First-principles data

With HSE06, we obtain for layered LiMoO2 (R-3m) (at 4 GPa) a computed band gap of 0.0 eV.

With r2SCAN, we obtain for Li2BaS2 (No. 164) a mean lattice thermal conductivity at 300 K of 3.186 W/(m K), a lattice thermal conductivity across the c axis at 300 K of 2.981 W/(m K), a lattice thermal conductivity along the c axis at 300 K of 3.596 W/(m K) and a mean lattice thermal conductivity at 300 K with a single isotope of each element of 3.204 W/(m K).

Calculations on lanthanum trialuminide (LaAl3) (No. 221) with PBEsol yield an energy of formation of -0.3 eV per atom. Experiment gives LaAl3 (P63/mmc) a formation enthalpy of -176 kJ/mol (powder, direct calorimetry).

Calculations on CdSb2 (No. 164) with PBEsol yield a volume of 27 Å³ per atom.

With LAK, we obtain for Y4Zr3TaAs4 (C2/m) a computed band gap of 0.0 eV.

Calculations on ZnGeO3 (Amm2) with revTPSS yield a computed band gap of 1.3 eV.

With HLE17, we obtain for Mo3WSe12 (No. 2) a density of states within about 0.4 eV of the Fermi level of 0.522 states/eV per atom.

With HSE06, we obtain for MnPt2Ga (Fm-3m) a density of states within about 0.2 eV of the Fermi level of 0.368 states/eV per atom, a spin polarisation near the Fermi level of -13.77 % and a largest spin moment on one atom of 4.341 μB.